First-principles data

Q: What does HSE06 with spin-orbit coupling give for SiTeS (space group I2_12_12_1)?
A: The calculated energy gap is 1.82 eV.

Task: estimate the G0W0 with spin-orbit coupling result for InSbSe3 (space group Pnma).
Answer: calculated energy gap 1.53 eV
As measured, it has a band gap of 0.92 eV (optical measurement).

Task: estimate the DFT-r2SCAN result for uranium vanadium carbide (UVC2) (space group Pnma).
Answer: calculated energy gap 0.00 eV

Q: What does DFT-HSE06 give for CuZn2GaTe4 (space group I-42m)?
A: The calculated energy gap is 1.77 eV.

Task: estimate the DFT-PBEsol result for La2InO2 (space group I4/mmm).
Answer: calculated energy gap 0.00 eV

Task: estimate the DD-r2SCANH with spin-orbit coupling result for AgCuAl2S4 (space group I-42m).
Answer: calculated energy gap 3.08 eV

Task: estimate the HSE06+D3 result for disodium metasilicate (space group Cmc2_1).
Answer: calculated energy gap 5.93 eV

Q: What does DFT-HSE06 give for SrAl2Sb2O7 (space group R32)?
A: The calculated energy gap is 4.32 eV.

Q: What does DFT-HSE06 give for CuBC4N4 (space group P-43m)?
A: The calculated energy gap is 4.82 eV.

Q: What does DFT-HSE06 give for CdC4N2H14Cl4 (space group P21/c)?
A: The calculated energy gap is 4.85 eV.

Task: estimate the HSE06+D3 result for MgIn2GeN4 (space group Pc).
Answer: calculated energy gap 2.31 eV

Task: estimate the DFT-r2SCAN result for La2MgO2Se2 (space group P-4m2).
Answer: calculated energy gap 3.18 eV

Q: What does DFT-HSE06 give for zinc beryllium titanium oxide (Zn11BeTi24O60) (space group Imm2)?
A: The calculated energy gap is 4.66 eV.

Q: What does DFT-r2SCAN give for trivanadium heptaoxide (space group I4/mmm)?
A: The calculated energy gap is 0.00 eV.

Task: estimate the DFT-HSE06 result for calcium aluminum vanadium oxide (Ca2AlVO5) (space group Ima2).
Answer: calculated energy gap 2.67 eV

Task: estimate the DFT-PBEsol result for Sc2SiTe (space group R-3m).
Answer: calculated energy gap 0.00 eV

Task: estimate the DD-RSH-CAM with spin-orbit coupling result for α-mercury(I) molybdate.
Answer: calculated energy gap 2.98 eV

Task: estimate the DFT-HSE06 result for bismuth scandium sulfide (BiSc3S6) (space group P2_1/m).
Answer: calculated energy gap 2.42 eV

Task: estimate the an optimally tuned hybrid with spin-orbit coupling result for BeCdSi2As4 (space group I-4).
Answer: calculated energy gap 1.79 eV

Q: What does DFT-HSE06 give for Ge4Se3S (space group Pmn2_1)?
A: The calculated energy gap is 1.15 eV.
Experimentally, GeS0.25Se0.75 (alloy, Pnma) has a band gap of 1.27 eV (nanostructure, diffuse reflectance).

Task: estimate the DFT-HSE06 result for barium lanthanum yttrium oxide (BaLa7Y24O48) (space group P-1).
Answer: calculated energy gap 0.93 eV

Q: What does r2SCAN+rVV10 give for monoclinic copper germanium sulphide?
A: The calculated energy gap is 0.44 eV.
As measured, it has a band gap of 1.59 eV (exciton photoluminescence).

Q: What does DFT-r2SCAN give for strontium titanium ruthenium oxide (Sr2TiRuO6) (space group C2/m)?
A: The calculated energy gap is 0.00 eV.

Task: estimate the DFT-HSE06 result for YbAgS2 (space group I41/amd).
Answer: calculated energy gap 0.12 eV